C8H6N2O2S4 (P-1), at 1.5 GPa by HSE06+D3(BJ) -> cell volume per atom 11.2 Å^3/atom [measured: C8H6N2O2S4 (P-1) at ambient pressure: volume 12.81 Å³/atom (298 K, diffraction)]
PbMoF6 (P312), -1.5% uniaxial strain along [0001] by hybrid DFT (HSE06) -> cell volume per atom 17.7 Å^3/atom
Ca2PtAu (Amm2) by hybrid DFT (HSE06) -> cell volume per atom 24.4 Å^3/atom
Mg3MnO4 (Pmmm) by DFT (r2SCAN) -> cell volume per atom 9.7 Å^3/atom
Nb2Mn3Au (P6_3/mmc) by DFT (r2SCAN) -> cell volume per atom 14.0 Å^3/atom
Sn3CdS2Se2 (R-3m) by DFT (PBEsol) -> cell volume per atom 24.0 Å^3/atom
In2AlAsSb2 (F222), +3% uniaxial strain along [001] by DFT (r2SCAN) -> cell volume per atom 25.0 Å^3/atom
Nb6FeBi2 (P-62m), -1.5% biaxial strain in the (11-20) plane by DFT (r2SCAN) -> cell volume per atom 18.7 Å^3/atom
CuCN (cuprous cyanide) (P6mm) by DFT (r2SCAN) -> cell volume per atom 15.8 Å^3/atom
Na3TaF8 (sodium octafluorotantalate) (C2/c) by DFT (r2SCAN) -> cell volume per atom 12.1 Å^3/atom [measured: volume 12.28 Å³/atom (153 K, diffraction)]
nitronium nitrate (nitrogen pentoxide) (P6_3/mmc), at 0.5 GPa by r2SCAN+D3(BJ) -> cell volume per atom 11.1 Å^3/atom [measured: N2O5 (P63/mmc) at ambient pressure: volume 11.89 Å³/atom (diffraction)]
ScInAlN3 (P3m1), -1.2% uniaxial strain along [0001] by DFT (r2SCAN) -> cell volume per atom 13.4 Å^3/atom
Ba5Ga5Sn (P-6m2), +1.2% biaxial strain in the (0001) plane by DFT (PBEsol) -> cell volume per atom 30.2 Å^3/atom
CoAg4Cu3 (Pm) by PET-OMat-S (machine-learned potential) -> cell volume per atom 14.8 Å^3/atom
VMn2Sn (P4/mmm) by DFT (r2SCAN) (remark: doubtful) -> cell volume per atom 16.4 Å^3/atom
Mo3Ru4Co (Cmm2) by MACE-MPA-0 (machine-learned potential) -> cell volume per atom 14.2 Å^3/atom